Calculations on cubic Mn-Ag compound MnAg3 (Pm-3m) (same cell size and shape as MnPt3) with r2SCAN yield a B0 of 195 GPa.
With LDA, we obtain for tetragonal Ca-Ga-Sn compound Ca5Ga4Sn (P4/mmm) a DOS within ~0.2 eV of EF of 0.405 states/eV per atom.
Calculations on cubic Cu-Hf compound CuHf (Pm-3m) with WC yield a volume of 16.4 Å³ per atom.
Calculations on tetragonal Pt-Ni-Cu-Co compound PtNi2CuCo4 (P4mm) with vdW-DF-cx yield a magnetization M of 1.05 μB per atom.
Calculations on tetragonal NiTaF6 (nickel tantalum fluoride) (P4/mmm) (P4/mmm-ordered, unlike-pair fraction 33%) with HSEsol yield a largest on-site spin moment of 1.817 Bohr magnetons.
Calculations on tetragonal SrCu2O2 (strontium copper oxide) (I41/amd) (+1% biaxial strain parallel to (100)) with r2SCAN yield a hole effective mass mh* harmonically averaged over directions of 0.822 m₀, a strain energy of 1.428 meV atom⁻¹ and a mean in-plane stress (negative in compression) of 1.699 GPa.
Calculations on monoclinic ordered InTe0.25S0.75 (P21) with PBEsol (remark: doubtful: it relaxed to a cell whose proportions differ from the given one's by over 8%) yield a calculated E_gap of 0.64 eV.
With HSE06, we obtain for Ruddlesden-Popper Sr2SnO4 (I4/mmm) (-1% uniaxial strain along [110]) a calculated E_gap of 4.57 eV. In experiments on unstrained Sr2SnO4 (Cmce), the optical gap is 4.6 eV (roughly, at an unstated temperature, by optical absorption).